| Crystal | Space group | System | experimental value | Theory | Remark | Result |
|---|---|---|---|---|---|---|
| InSc3N4 | P-6m2 | - | - | r2SCAN+D3(BJ) | - | volume 13.6 Å3/atom |
| PtNiSi2 | Pmn21 | +1.12% shear strain between [010] and [100] | - | GGA-PBE | - | average nearest-neighbor distance ⟨dNN⟩ 2.365 Å; minimum first-shell coordination distance d_min of Pt 2.362 Å; first-shell Pt bond distance (max.) 2.836 Å |
| GeO₄Si | #113 | +1.5% uniaxial deformation along [001] | - | GGA-PBEsol | - | length of lattice vector a 4.284 Å; lattice constant c 5.665 Å; density 5.261 g/cm3; average nearest-neighbor distance ⟨dNN⟩ 1.806 Å; minimum first-shell coordination distance d_min of O 1.790 Å; first-shell O bond distance (max.) 1.894 Å |
| Mn2GaAl2Si | P4mm | - | - | GGA-PBEsol | - | magnetic moment 0.62 μB per atom |
| MnNi | #38 | at a pressure of 10 GPa | - | rev-vdW-DF2 | - | average DOS within approximately ±0.4 eV of the Fermi level 1.308 states/eV per atom; highest spin moment of any atom 1.740 Bohr magnetons |
| GaPt₆Sb | #123 | - | - | GGA-PBE | - | formation enthalpy -0.31 eV per atom |
| Al₂C₃Nb | #71 | - | - | PET-OMAD-S (machine-learned potential) | - | K0 219 GPa |
| PtTe₄V | #10 | - | - | GGA-PBE | - | average DOS within approximately ±0.2 eV of the Fermi level 0.572 states/eV per atom; spin polarization near the Fermi level 46.67 %; highest spin moment of any atom 1.537 Bohr magnetons |
| 4H-SnS2 | P63mc | - | - | rev-vdW-DF2 | - | volume 23.1 Å3/atom |
| SnGeSeTe | R3m | - | - | SCAN | doubtful: it includes the strain energy of another functional's geometry | formation enthalpy -0.19 eV per atom |
| In₄P₃Sb | #38 | - | - | r²SCAN | - | volume 28.0 Å3/atom |
| Cd4ZnS3Se2 | R3m | +1.6% biaxial strain in the (0001) plane | - | r²SCAN | - | strain perpendicular to the (0001) plane -1.303 % |
| BaPbH6 | R-3m | - | - | GGA-PBEsol | - | formation enthalpy 0.14 eV per atom |
| rock-salt cadmium(II) selenide | - | - | - | PW91 | doubtful | average DOS within approximately ±0.2 eV of the Fermi level 0.190 states/eV per atom |
| Ag₂CuPb | #31 | - | - | PBE+D3 | - | calculated band gap 0.00 eV |
| titanium orthosilicate (TiSiO₄) | #30 | biaxial ε∥ = -1%, (001) plane | - | RPBE | - | calculated minimum direct band gap 2.719 eV |
| K2TaSbO6 | Fm-3m | - | - | GGA-PBEsol | - | low-frequency dielectric constant 18.9 |
| B2 CoGa | Pm-3m | +1.6% uniaxial strain along [111], other dimensions held | - | PET-MAD-S 1.6 (machine-learned potential) | - | energy relative to the unstrained structure 2.706 meV/atom; σ (uniaxial, tension positive) 4.608 GPa |
| rock-salt SnSb | Fm-3m | +0.8% biaxial strain in the (001) plane | - | GGA-PBEsol | - | minimum optical phonon frequency ω_min at the Γ point (imaginary modes negative) 74.38 cm^-1 |
| AuCuSn₈ | #21 | +0.5% uniaxial deformation along [010] | - | GGA-PBE | - | lattice parameter b 11.78 Å |
| NaLiSiH6 | F-43m | -0.5% uniaxial strain along [111] | - | HSE06@PBE | - | calculated minimum direct band gap 2.921 eV |
| TiMoSi4 | Amm2 | - | - | MS2 | doubtful: it includes the strain energy of another functional's geometry | formation enthalpy -0.18 eV per atom |
| AlAs₂Ga₃In₄P₆ | #6 | biaxial ε∥ = -0.8%, (001) plane | - | GGA-PBE | - | length of lattice vector a 7.021 Å; lattice parameter b 4.056 Å; lattice constant c 13.70 Å; density 4.456 g/cm3; average nearest-neighbor distance ⟨dNN⟩ 2.459 Å; minimum first-shell coordination distance d_min of Ga 2.380 Å |
| Ba₄O₁₂Sn₂TiZr | #139 | biaxial ε∥ = +2%, (100) plane | - | rigid-ion Morse (force field) | - | volume 14.3 Å3/atom |
| AlInN₄Sc₂ | #119 | biaxial ε∥ = -0.8%, (100) plane | - | GW (G₀W₀@PBEsol) | - | calculated band gap 2.66 eV |
| CsCl-type OsZr | - | - | volume = 17.37 Å³/atom (diffraction) | GGA-PBE | doubtful | volume 17.7 Å3/atom |
| GePt₄Si₃ | #6 | - | - | GGA-PBE | - | average DOS within approximately ±0.2 eV of the Fermi level 0.236 states/eV per atom |
| P₂Sc₃ | #83 | biaxial ε∥ = -1.5%, (001) plane | - | GGA-PBE | - | average DOS within approximately ±0.4 eV of the Fermi level 0.831 states/eV per atom; energy relative to the unstrained structure 5.539 meV/atom; direction-averaged in-plane stress σip (positive for tension) -3.033 GPa |
| Al₅N₆Sc | #146 | biaxial ε∥ = +3%, (11-20) plane | - | GLLB-SC | - | direction-averaged hole mass mh (harmonic mean) 2.316 m0 |
| Mo₃S₂Te₆V | #25 | biaxial ε∥ = -3%, (010) plane | - | LDA | - | calculated band gap 0.00 eV |
| α-GeTe | R3m | +2.4% uniaxial strain along [0001], other dimensions held | - | PET-MAD-S 1.6 (machine-learned potential) | - | minimum optical phonon frequency ω_min at the Γ point (imaginary modes negative) 117.0 cm^-1 |
| AlC₂Cr₄Sn | #187 | +2.4% biaxial strain parallel to (0001), zero out-of-plane strain | - | GGA-PBE | - | average DOS within approximately ±0.2 eV of the Fermi level 0.725 states/eV per atom; spin polarization near the Fermi level 22.38 %; highest spin moment of any atom 1.373 Bohr magnetons |